{"formula": "BaOsF6", "sg": "R-3m, no. 166", "case": "2.5 GPa", "xc": "r²SCAN+D3(BJ)-ATM", "net spin moment [μB per atom]": 0.25}
{"formula": "dicobalt boride", "sg": "I4/mcm, no. 140", "case": "uniaxial [110] strain of +0.5%", "observed": "unstrained Co2B (I4/mcm): saturation moment per atom 0.507 μB (printed per 3d atom)", "xc": "HSE06", "remark": "doubtful: the cells may differ in a second way, such as a distortion that only some of them made, so their differences needn't come from the stated change", "net spin moment [μB per atom]": 0.98}
{"formula": "pyrochlore yttrium ruthenate", "case": "-3% isotropic strain within the (001) plane", "xc": "PBEsol", "net spin moment [μB per atom]": 0.06}
{"formula": "Fe14CoCd", "sg": "Cmmm, no. 65", "xc": "mBEEF", "net spin moment [μB per atom]": 2.44}
{"formula": "V2Mo2O7", "sg": "C2/m, no. 12", "xc": "r2SCAN", "net spin moment [μB per atom]": 0.37}
{"formula": "CoPd2", "sg": "Immm, no. 71", "case": "+1.5% isotropic strain within the (001) plane", "xc": "r2SCAN", "net spin moment [μB per atom]": 0.91}
{"formula": "TaRuCoGa", "sg": "F-43m", "case": "+2% biaxial strain in the (111) plane, other dimensions held", "xc": "HISS", "net spin moment [μB per atom]": 0.25}
{"formula": "FeMnS3", "sg": "P21/m", "xc": "PBEsol+SOC", "net spin moment [μB per atom]": 0.67}
{"formula": "IrCo3Ni", "sg": "Imm2, no. 44", "xc": "PBEsol", "net spin moment [μB per atom]": 0.00}
{"formula": "MnCoPtAl", "sg": "F-43m, no. 216", "xc": "PBEsol", "net spin moment [μB per atom]": 1.25}
{"formula": "Sr2UCu2S5", "sg": "C2/m, no. 12", "case": "+4.5% shear, axes [001] and [010]", "xc": "r2SCAN", "net spin moment [μB per atom]": 0.20}
{"formula": "B1 plutonium monoantimonide", "observed": "saturation moment per atom 0.34 μB (single crystal, 5 K, SQUID magnetization)", "xc": "r2SCAN", "net spin moment [μB per atom]": 2.50}